First-principles data

- Cu3Pt (space group #221), under 3 GPa: HSE calculated band gap 0.00 eV; vs measured: Cu3Pt (ordered L1_2, Pm-3m) at ambient pressure: band gap = 0 eV (metallic, no gap)
- YK2O6I (space group #225), +3% equibiaxial strain in (001): DFT-LDA calculated band gap 0.94 eV
- RbO2Cl (space group #63), +5.4% [001]/[100] shear strain: HSE calculated min. direct gap 4.811 eV
- ZnC4H4O4 (space group C2): r²SCAN+D3(BJ)-ATM (remark: doubtful: it includes the strain energy of another functional's geometry) heat of formation -0.84 eV per atom
- SnCuF6 (space group #2), -4.5% [010] uniaxial strain: r²SCAN+rVV10 average volume per atom 12.2 A^3/atom; vs measured: unstrained SnCuF6 (P-1): volume = 13.44 Å³/atom (diffraction)
- GaAgTe2 (space group #122), +3% equibiaxial strain in (110): PET-OMat-S (machine-learned potential) elastic strain energy 12.29 meV/atom, half-trace of the in-plane stress tensor (compression negative) 1.987 GPa
- KFr2IBr2 (space group #12): HSE calculated band gap 4.65 eV
- ordered BeSn0.5Ge0.5As2 (space group #82), +2% equibiaxial strain in (001): r²SCAN lowest optical-branch frequency at the BZ center (negative for an imaginary mode) 93.76 cm⁻¹
- Pt2Mo-type Ni2V (space group #71), +2% [001] uniaxial strain: vdW-DF3-opt2 density of electronic states g(E) within roughly 0.2 eV on either side of the Fermi level 0.866 states/eV per atom, Fermi velocity averaged over the Fermi surface 3.416 10⁵ m/s, elastic strain energy 3.385 meV/atom, stress along the uniaxial loading direction (positive for tension) 5.004 GPa
- GaBAs2 (space group R3m), at 7.5 GPa: AM05 (remark: without LO-TO splitting) highest phonon wavenumber at q = 0 (without LO–TO splitting) 678 cm⁻¹
- CrMgCl6 (space group #148): MACE-MPA-0 (machine-learned potential) average volume per atom 22.4 A^3/atom
- NbW2 (space group #65): HSE calculated band gap 0.00 eV
- ZrTaC (space group #157): GGA-PBEsol density of electronic states g(E) within roughly 0.2 eV on either side of the Fermi level 0.690 states/eV per atom, polycrystalline shear modulus in the Voigt-Reuss-Hill approximation 98.58 GPa, modulus of elasticity (Hill average) 256.4 GPa, elastic stiffness coefficient c11 351.9 GPa, elastic stiffness coefficient c12 148.1 GPa, elastic stiffness coefficient c13 146.2 GPa
- ZnCd2BeS4 (space group #160), +2.4% [11-20] uniaxial strain: r²SCAN (remark: without LO-TO splitting) highest phonon wavenumber at q = 0 (without LO–TO splitting) 609 cm⁻¹
- MnCo5 (space group P-62m): MEAM (force field) polycrystalline shear modulus in the Voigt-Reuss-Hill approximation 74.67 GPa, modulus of elasticity (Hill average) 198.2 GPa, elastic stiffness coefficient c11 298.1 GPa, elastic stiffness coefficient c12 143.9 GPa, elastic stiffness coefficient c13 130.3 GPa, elastic stiffness coefficient c33 312.8 GPa
- TiAgCo4 (space group F-43m): MACE-MPA-0 (machine-learned potential) average volume per atom 12.7 A^3/atom
- CuPt8 (space group #139): GGA-PBEsol average volume per atom 14.7 A^3/atom
- SnSc2Sb (space group #166): HISS K0 68 GPa
- CuIrSr2N2 (space group #47), using the Ca2IrCuN2 cell parameters: WC density of electronic states g(E) within roughly 0.2 eV on either side of the Fermi level 0.311 states/eV per atom
- Mn3VGe2C2 (space group #156): SevenNet-l3i5 (machine-learned potential) average volume per atom 11.3 A^3/atom
- CdHgZn2Se4 (space group P-42m): r²SCAN average volume per atom 25.8 A^3/atom
- ZnHgS2 (space group Pmn21): Stillinger-Weber (force field) (remark: without LO-TO splitting) highest phonon wavenumber at q = 0 (without LO–TO splitting) 538 cm⁻¹
- GaNiLa2 (space group #38): HSE density of electronic states g(E) within roughly 0.2 eV on either side of the Fermi level 0.739 states/eV per atom, Fermi velocity averaged over the Fermi surface 3.824 10⁵ m/s
- TiV2MoO6 (space group R3): GGA-PBEsol total magnetic moment per atom 0.21 μB per atom